Computed values

compound	symmetry	observed	method	c-axis length [Å]
hexagonal TaSi2	-	a = 4.77, c = 6.55 Å	GGA-PBEsol	6.560
tetragonal BaTiO3	P4mm	a = 3.98, c = 4.018 Å (tetragonal)	GGA-PBEsol	4.046
intermetallic ErAu2	I4/mmm	a = 3.662, c = 8.92 Å (diffraction)	r²SCAN	8.932
NaInO2	R-3m	a = 3.235, c = 16.35 Å (CsCl2I type)	HSE	16.405
yttrium chromium oxide (YCrO4)	I41/amd	a = 7.112, c = 6.251 Å (diffraction)	r²SCAN	6.245
In2Te3	Imm2	-	GGA-PBE	6.389
chalcopyrite CuAlSe2	-	a = 5.602, c = 10.95 Å (chalcopyrite)	r²SCAN	11.045
B11 TiAg	P4/nmm	a = 2.9, c = 8.15 Å (γCuTi type (B11), converted to the accepted unit cell)	GGA-PBE	8.207